First-principles data

Formula, Space group, Case, Theory, Remark, V/N [A^3/atom], measured
H6 In2 Zr1, "P-3m1, trigonal", -, rVV10, doubtful: it relaxed to a cell whose proportions differ from the given one's by over 8%, 11.6, -
LaZn4Pd, F-43m, -, HSE06, -, 18.1, -
Ca1 Ge1 Hg1 Sr1, "I-4m2, tetragonal", -, MACE-MPA-0 (machine-learned potential), -, 28.1, -
hexagonal La2O3, "P-3m1, trigonal", +0.75% [1-100] uniaxial strain, r2SCAN0, -, 16.2, unstrained La2O3 (Ia-3): volume 18.62 Å³/atom (diffraction)
In1 S3 Sb1, "C2/m, monoclinic", +1% biaxial strain parallel to (100), PET-MAD-S 1.6+D3(BJ) (machine-learned potential), -, 24.4, -
rock-salt ScN, "Fm-3m, cubic", +3% biaxial strain parallel to (110), PBEsol, -, 11.7, unstrained ScN (Fm-3m): volume 11.39 Å³/atom (diffraction)
Ag1 Ni1 Ti4, "Cmmm, orthorhombic", -, HSE06, -, 15.8, -
Ir5 Ta1, "Cmmm, orthorhombic", +0.75% biaxial strain parallel to (001), r2SCAN, -, 14.8, -